Calculated properties

Compound & Symmetry & System & Functional & Remark & Result & experimental value \\
\hline
Co2LiGe & Fm-3m, No. 225 & - & PBEsol & - & density 7.767 g cm⁻³; ⟨dNN⟩ 2.393 angstrom; lattice parameter a 5.527 angstrom; mean bond length between the Co site and its 8 nearest neighbours 2.393 angstrom & a = 5.673 Å (diffraction) \\
Cr3VSeS5 & P1, No. 1 & - & r2SCAN & not the ground state & density 4.098 g cm⁻³; ⟨dNN⟩ 2.411 angstrom; lattice parameter a 6.080 angstrom; cell parameter along the b axis 6.088 angstrom; c-axis lattice parameter 6.570 angstrom; mean nearest-neighbour (NN) distance of selenium for a coordination number of 4 2.530 angstrom & - \\
ordered Cd0.75Zn0.25Te0.75S0.25 & Pmm2, No. 25 & - & HSE06 & - & density 5.489 g cm⁻³; ⟨dNN⟩ 2.633 angstrom; lattice parameter a 4.409 angstrom; cell parameter along the b axis 8.997 angstrom; c-axis lattice parameter 6.235 angstrom; mean nearest-neighbour (NN) distance of sulfur for a coordination number of 4 2.536 angstrom & - \\
LiNaTeO4 & I-4, No. 82 & - & HSE06 & - & density 3.177 g cm⁻³; ⟨dNN⟩ 1.915 angstrom; lattice parameter a 5.342 angstrom; c-axis lattice parameter 8.114 angstrom; mean bond length between the Te site and its 4 nearest neighbours 1.811 angstrom & - \\
IrCa2H5 & I4mm, No. 107 & - & HSE06 & - & density 4.873 g cm⁻³; ⟨dNN⟩ 1.893 angstrom; lattice parameter a 5.038 angstrom; c-axis lattice parameter 7.450 angstrom; mean bond length between the Ca site and its 10 nearest neighbours 2.568 angstrom & IrCa2H5 (fluorite-type metal lattice, Fm-3m): density = 4.8 g/cm³ \\
ordered K1.5Na0.5Mo0.5W0.5O4 & P3m1, No. 156 & +1% axial strain in the [11-20] direction & HSE06 & - & density 3.663 g cm⁻³; average transverse strain -0.219 % & - \\
MgRhRuTi & F-43m, No. 216 & - & r2SCAN & - & density 7.920 g cm⁻³; ⟨dNN⟩ 2.659 angstrom; lattice parameter a 6.141 angstrom; mean bond length between the Mg site and its 8 nearest neighbours 2.659 angstrom & - \\
CdAg6Al & P-6m2 & - & r2SCAN & - & density 9.450 g cm⁻³; ⟨dNN⟩ 2.873 angstrom; lattice parameter a 5.799 angstrom; c-axis lattice parameter 4.746 angstrom; mean bond length between the Cd site and its 12 nearest neighbours 2.906 angstrom & - \\
Mo2CuRh & I4/mmm & - & r2SCAN & - & density 10.58 g cm⁻³; ⟨dNN⟩ 2.621 angstrom; lattice parameter a 3.707 angstrom; c-axis lattice parameter 8.188 angstrom; mean bond length between the Cu site and its 12 nearest neighbours 2.715 angstrom & - \\
Cd5HgS4Se2 & C2 & - & rVV10 & - & density 6.007 g cm⁻³; ⟨dNN⟩ 2.538 angstrom; lattice parameter a 20.59 angstrom; cell parameter along the b axis 4.090 angstrom; c-axis lattice parameter 7.261 angstrom; conventional-cell β 108.5 deg & - \\
Pt2AuAl & P4/mmm & - & r2SCAN & - & density 16.69 g cm⁻³; ⟨dNN⟩ 2.766 angstrom; lattice parameter a 3.997 angstrom; c-axis lattice parameter 3.824 angstrom; mean bond length between the Au site and its 12 nearest neighbours 2.786 angstrom & - \\
ZnHgCd4Te6 & P3m1, No. 156 & - & HSE06 & - & density 5.975 g cm⁻³; ⟨dNN⟩ 2.796 angstrom; lattice parameter a 4.584 angstrom; c-axis lattice parameter 22.62 angstrom; mean bond length between the Te site and its 4 nearest neighbours 2.815 angstrom & - \\
Sn2InPdNi2 & Imma, No. 74 & - & r2SCAN & - & density 8.757 g cm⁻³; ⟨dNN⟩ 2.635 angstrom; lattice parameter a 8.609 angstrom; cell parameter along the b axis 9.334 angstrom; c-axis lattice parameter 5.437 angstrom; mean nearest-neighbour (NN) distance of nickel for a coordination number of 10 2.679 angstrom & - \\
BiGaO4 & Cmmm, No. 65 & - & r2SCAN & - & density 8.021 g cm⁻³; ⟨dNN⟩ 2.004 angstrom; lattice parameter a 6.566 angstrom; cell parameter along the b axis 6.696 angstrom; c-axis lattice parameter 3.227 angstrom; mean bond length between the Ga site and its 6 nearest neighbours 2.002 angstrom & - \\
HfSi2GeO8 & Immm, No. 71 & - & r2SCAN & - & density 6.422 g cm⁻³; ⟨dNN⟩ 1.824 angstrom; lattice parameter a 5.758 angstrom; cell parameter along the b axis 6.151 angstrom; c-axis lattice parameter 6.356 angstrom; mean bond length between the Si site and its 6 nearest neighbours 1.819 angstrom & - \\
Ti2ZrWN4 & Pmm2, No. 25 & - & r2SCAN & - & density 8.656 g cm⁻³; ⟨dNN⟩ 2.149 angstrom; lattice parameter a 2.962 angstrom; cell parameter along the b axis 5.368 angstrom; c-axis lattice parameter 5.149 angstrom; mean bond length between the W site and its 6 nearest neighbours 2.163 angstrom & - \\
InSb & I41/amd, No. 141 & - & r2SCAN & - & density 7.209 g cm⁻³; ⟨dNN⟩ 3.293 angstrom; lattice parameter a 5.159 angstrom; c-axis lattice parameter 8.191 angstrom; mean bond length between the Sb site and its 12 nearest neighbours 3.411 angstrom & InSb (zincblende, F-43m): density = 5780 kg/m³ (298 K) \\
LaRhGa6 & P4/mmm & - & r2SCAN & - & density 7.326 g cm⁻³; ⟨dNN⟩ 2.603 angstrom; lattice parameter a 4.310 angstrom; c-axis lattice parameter 8.056 angstrom; mean bond length between the Rh site and its 8 nearest neighbours 2.538 angstrom & - \\
NiCuSrP2 & I-4m2, No. 119 & - & r2SCAN & - & density 5.703 g cm⁻³; ⟨dNN⟩ 2.502 angstrom; lattice parameter a 4.043 angstrom; c-axis lattice parameter 9.685 angstrom; mean bond length between the Sr site and its 16 nearest neighbours 3.131 angstrom & - \\
GaYO2Te & P4mm, No. 99 & - & r2SCAN & - & density 5.828 g cm⁻³; ⟨dNN⟩ 2.184 angstrom; lattice parameter a 3.842 angstrom; c-axis lattice parameter 6.143 angstrom; average distance from the Te site to the atoms in its nearest-neighbour shell 2.555 angstrom & - \\
CoPSe & P213, No. 198 & - & r2SCAN & - & density 6.445 g cm⁻³; ⟨dNN⟩ 2.281 angstrom; lattice parameter a 5.583 angstrom; mean nearest-neighbour (NN) distance of selenium for a coordination number of 4 2.363 angstrom & CoPSe (pyrite type, high-pressure modification, Pa-3): density = 6.29 g/cm³ (298 K, X-ray density) \\
InGa3Se4I4 & P1 & - & r²SCAN+D3(BJ) & - & density 4.828 g cm⁻³; ⟨dNN⟩ 2.502 angstrom; lattice parameter a 7.878 angstrom; cell parameter along the b axis 7.943 angstrom; c-axis lattice parameter 8.172 angstrom; mean nearest-neighbour (NN) distance of gallium for a coordination number of 4 2.481 angstrom & - \\
Sc6In2O & Fm-3m & - & r2SCAN & - & density 4.736 g cm⁻³; ⟨dNN⟩ 2.428 angstrom; lattice parameter a 8.974 angstrom; mean bond length between the In site and its 12 nearest neighbours 3.173 angstrom & - \\
ordered PbGe1.5Si1.5 & Amm2, No. 38 & - & r2SCAN & - & density 5.789 g cm⁻³; ⟨dNN⟩ 2.508 angstrom; lattice parameter a 4.162 angstrom; cell parameter along the b axis 8.284 angstrom; c-axis lattice parameter 11.92 angstrom; mean nearest-neighbour (NN) distance of lead for a coordination number of 4 2.646 angstrom & - \\
AlMn & P4/mmm, No. 123 & 15 GPa & PBEsol & - & density 5.938 g cm⁻³; ⟨dNN⟩ 2.460 angstrom; minimum distance from Al to its nearest neighbors 2.460 angstrom; d_max from Al to its first coordination shell 2.460 angstrom; ΔV/V -7.363 % & AlMn (τ (L1_0), P4/mmm) at ambient pressure: density = 5.2 g/cm³ \\
ordered Sr0.5Ca0.5N6 & F222, No. 22 & - & HSE06 & - & density 2.448 g cm⁻³; ⟨dNN⟩ 1.374 angstrom; lattice parameter a 6.002 angstrom; cell parameter along the b axis 11.35 angstrom; c-axis lattice parameter 11.79 angstrom; mean nearest-neighbour (NN) distance of strontium for a coordination number of 8 2.706 angstrom & - \\
RbCs2OCl & P4/mbm & - & HSE06 & - & density 3.748 g cm⁻³; ⟨dNN⟩ 2.991 angstrom; lattice parameter a 7.957 angstrom; c-axis lattice parameter 5.637 angstrom; mean bond length between the Cs site and its 2 nearest neighbours 2.903 angstrom & - \\
HgCsBrICl & P21/m, No. 11 & - & r2SCAN & - & density 4.424 g cm⁻³; ⟨dNN⟩ 2.762 angstrom; lattice parameter a 7.936 angstrom; cell parameter along the b axis 6.648 angstrom; c-axis lattice parameter 8.830 angstrom; conventional-cell β 111.9 deg & - \\
Cu2As & P4/nmm & - & r2SCAN & - & density 7.992 g cm⁻³; ⟨dNN⟩ 2.457 angstrom; lattice parameter a 3.785 angstrom; c-axis lattice parameter 5.858 angstrom; average distance from the Cu site to the atoms in its nearest-neighbour shell 2.555 angstrom & a = 3.788, c = 5.942 Å \\
Ti4CrC4 & I4/m & - & r2SCAN & - & density 4.889 g cm⁻³; ⟨dNN⟩ 2.058 angstrom; lattice parameter a 6.770 angstrom; c-axis lattice parameter 4.320 angstrom; mean bond length between the Cr site and its 4 nearest neighbours 2.123 angstrom & - \\
Bi2CrInO6 & R3 & - & HSE06 & - & density 8.541 g cm⁻³; ⟨dNN⟩ 2.067 angstrom; lattice parameter a 5.689 angstrom; c-axis lattice parameter 14.16 angstrom; mean bond length between the In site and its 6 nearest neighbours 2.167 angstrom & - \\
Nb3TiC2 & P3m1, No. 156 & - & r2SCAN & - & density 7.008 g cm⁻³; ⟨dNN⟩ 2.178 angstrom; lattice parameter a 3.113 angstrom; c-axis lattice parameter 9.901 angstrom; mean bond length between the Nb site and its 3 nearest neighbours 2.190 angstrom & - \\